DFT (PBEsol) predicts that T′-lanthanum cuprate in I4/mmm (biaxially strained by -1.5% in the (100) plane) (remark: without LO-TO splitting) has a highest optical phonon frequency at Γ of 492 cm^-1. As measured, unstrained La2CuO4 (Cmce) has a highest zone-centre phonon of 684 cm⁻¹ (10 K, infrared reflectance with Kramers-Kronig analysis).